formula	space group	system	theory	remark	result	expt.
orthorhombic In$_7$NP$_3$As$_3$	Imm2	point defect Ga$_\text{In}$ (site 7 of 7), site fraction 1/14	r²SCAN	-	substitution energy -0.18 eV	-
tetragonal MgCd$_2$Hg$_2$Se$_5$	I$\bar{4}$m2	-	MACE-MPA-0 (machine-learned potential)	-	lowest zone-centre optic mode frequency (negative when imaginary) 17.49 cm^-1	-
tetragonal Ge$_3$Si$_5$	P$\bar{4}$m2	neutral point defect Va$_\text{Ge}$ (site 2 of 2), Ge-rich environment, 32 atoms per supercell	HSE	doubtful: it includes the strain energy of another functional's geometry	formation enthalpy 4.09 eV	-
tetragonal KGaTe$_2$	I$\bar{4}$2d	-	HSE	-	computed band-gap energy 2.20 eV	-
Rb3AuSn4	Pmmn	(100) surface, 10.6 Å film	HSE	-	computed minimum direct energy gap 0.404 eV	-
rhombohedral BeCdZn$_2$S$_4$	R3m	neutral point defect Cu$_\text{i}$, 32-atom supercell, elemental reference states	r2SCAN+rVV10	-	formation enthalpy 2.78 eV	-
ilmenite-type CaSnO$_3$	-	point defect Fe$_\text{Sn}$, site fraction 1/8	r2SCAN+rVV10	-	net μ$_{spin}$ per cell 4 μB; maximum local spin moment 3.439 μB	-
AlCu	-	(010) surface slab, thickness: approx. 8 Å, indexing: ordered cell, substitution: In for outermost Al	HISS	-	computed band-gap energy 0.00 eV	-
monoclinic BaLa$_2$SnO$_6$ (001)	P2$_1$/c	4.4 Å thin film	r²SCAN	-	computed band-gap energy 2.37 eV	-
tetragonal Sc$_2$V$_2$GeSi	P4mm	neutral point defect Sc$_\text{V}$, 24-atom supercell, elemental reference states	DFT-LDA	doubtful: it includes the strain energy of another functional's geometry	formation enthalpy -0.10 eV	-
tetragonal MnFe$_2$B	I$\bar{4}$	-	PET-OMat-S (machine-learned potential)	-	lowest zone-centre optic mode frequency (negative when imaginary) 106.8 cm^-1	-
orthorhombic Tl$_3$ClBr$_2$	Immm	-	r²SCAN	-	enthalpy of formation -1.09 eV atom⁻¹	-
orthorhombic BaAgCuSe$_2$	Cmme	-	MACE-MPA-0 (machine-learned potential)	-	atomic volume 25.6 A^3/atom	-
tetragonal MnAlSi	P4/nmm	-	GGA-PBEsol	without LO-TO splitting	highest Γ-point phonon frequency 404 cm^-1	-
tetragonal Pd$_2$MgAl	P4/mmm	-	r²SCAN	-	atomic volume 14.8 A^3/atom	-
triclinic CdSnPAs	P1	point defect Se$_\text{P}$, site fraction 1/10	r²SCAN	doubtful	substitution energy 0.02 eV	-
orthorhombic HfCuGaAl	Pmmm	neutral point defect Cu$_\text{Al}$, 32-atom supercell, elemental reference states	HSE	doubtful: it includes the strain energy of another functional's geometry	formation enthalpy 0.87 eV	-
tetragonal AgBO$_2$ (110)	I$\bar{4}$2d	11.5 Å thin film	r²SCAN	-	E$_{surf}$ 0.38 J/m^2	-
hexagonal Y$_2$LuScO$_6$	P$\bar{6}$m2	-	GGA-PBEsol	-	enthalpy of formation -3.58 eV atom⁻¹	-
VTeSe4	P-1	sheet, 2 layers	r2SCAN+D3(BJ)	-	average distance from each atom to its closest neighbor 2.529 angstrom; height difference Δz between the highest and lowest atoms 9.622 angstrom; average spacing between adjacent layers 5.725 angstrom	-
tetragonal Ti$_3$VC$_2$N$_2$	P4/mmm	-	r²SCAN	-	average DOS within approximately ±0.4 eV of the Fermi level 0.430 states/eV per atom	-
orthorhombic InAl$_2$P$_2$Sb	Imm2	-	r²SCAN	-	electron effective mass m* 0.18 m0	-
monoclinic In$_3$Ga$_3$Al$_2$P$_8$	Pm	-	evGW0@PBEsol	-	computed largest eigenvalue gap in the neighborhood of the Fermi level 1.845 eV; computed energy separation between the highest filled and lowest empty states 1.845 eV	-
cubic KBaSb (110)	F$\bar{4}$3m	14.4 Å thin film	HSE	-	computed minimum direct energy gap 1.408 eV	-
tetragonal Ag$_2$ZnSiO$_4$	I$\bar{4}$	-	MACE-MPA-0+D3(BJ) (machine-learned potential)	without LO-TO splitting	highest Γ-point phonon frequency 843 cm^-1	-
monoclinic BiSeI	P2$_1$/m	-	rVV10	-	enthalpy of formation -0.59 eV atom⁻¹	BiSeI (Pnma): formation enthalpy = -0.355 eV per atom (at 298 K, by electromotive force measurements)
trigonal MgPb$_2$S$_2$Se	P3m1	point defect Cl$_\text{Se}$, site fraction 1/4	r2SCAN+rVV10	doubtful	net μ$_{spin}$ per cell 0.221 μB; maximum local spin moment 0.012 μB	-
orthorhombic SrYCuSeTe$_2$	Cmcm	point defect Hg$_\text{Cu}$, site fraction 1/6	PET-OMat-S (machine-learned potential)	-	substitution energy 1.23 eV	-
tetragonal HfZrCoSi$_2$ (100)	I$\bar{4}$m2	5.7 Å thin film	r²SCAN	-	average DOS within approximately ±0.2 eV of the Fermi level 0.597 states/eV per atom; spin polarization P close to the Fermi level 14.94 %; maximum local spin moment 1.296 μB	-
tetragonal Co$_8$Pd	I4/mmm	point defect Ru$_\text{Co}$ (next to 10 Co and 2 Pd), site fraction 1/24	GGA-PBEsol	-	a-axis lattice constant 7.500 angstrom; unit-cell edge length c 3.548 angstrom; average nearest-neighbor distance at the 12-coordinate dopant site 2.535 angstrom; change in average atomic volume 1.310 %	-
trigonal Ta$_2$MoSi$_2$C$_5$	P3m1	neutral point defect Ta$_\text{Mo}$, 40-site supercell	r²SCAN	-	avg. 1NN radial relaxation around the defect (+ outward, − inward) 0.053 angstrom; maximum atomic displacement in the host lattice 0.058 angstrom	-
tetragonal Ti$_4$Ru$_2$NiPtBi$_4$	I$\bar{4}$	-	r²SCAN	-	electron effective mass m* 1.11 m0	-